Calculated properties

[r2SCAN] La2Si2O7 (C2/m): volume per atom = 14.7 Å³ per atom; vs experimental value: La2Si2O7 (P-1): volume 13.17 Å³/atom (diffraction)
[SOGGA11] γ''-NbNi3 (I4/mmm): volume per atom = 12.9 Å³ per atom; vs experimental value: volume 12.14 Å³/atom (diffraction)
[r2SCAN] FeIr2Al3 (P4/mmm): volume per atom = 12.7 Å³ per atom
[HSE06] wurtzite-derived Mg₂N₃P, -0.75% [001] uniaxial strain: volume per atom = 10.7 Å³ per atom; vs experimental value: unstrained Mg2N3P (Cmc21): volume 10.87 Å³/atom (diffraction)
[r2SCAN] Ni₂PdPtSi₄Zr₄ (No. 6): volume per atom = 17.5 Å³ per atom
[PBEsol] CdMgNSc (No. 11), Pm site ordering, fraction of unlike pairs = 56%: volume per atom = 17.3 Å³ per atom
[r²SCAN+D3(BJ)] C₈H₆O₄S₂W (No. 2): volume per atom = 13.2 Å³ per atom; vs experimental value: volume 13.60 Å³/atom (100 K, diffraction)
[AM05] L12 CoPt₃, (110) biaxial strain, ε = +1%: volume per atom = 14.1 Å³ per atom; vs experimental value: unstrained CoPt3 (Pm-3m): volume 14.06 Å³/atom (diffraction)
[r2SCAN] Hg₃S₄Se₂Zn₃ (No. 156), -1.5% [11-20] uniaxial strain: volume per atom = 23.7 Å³ per atom
[MACE-MPA-0 (machine-learned potential)] Cs2Rb2KCuSb2 (R-3m), -2% biaxial strain in the (10-10) plane: volume per atom = 40.9 Å³ per atom
[PBEsol] ZrGa2-type Al₂Ti, (100) biaxial strain, ε = +1.5%: volume per atom = 15.9 Å³ per atom; vs experimental value: unstrained Al2Ti (Cmmm): volume 16.09 Å³/atom (diffraction)
[PBEsol] CoH₆KZn (No. 149): volume per atom = 10.5 Å³ per atom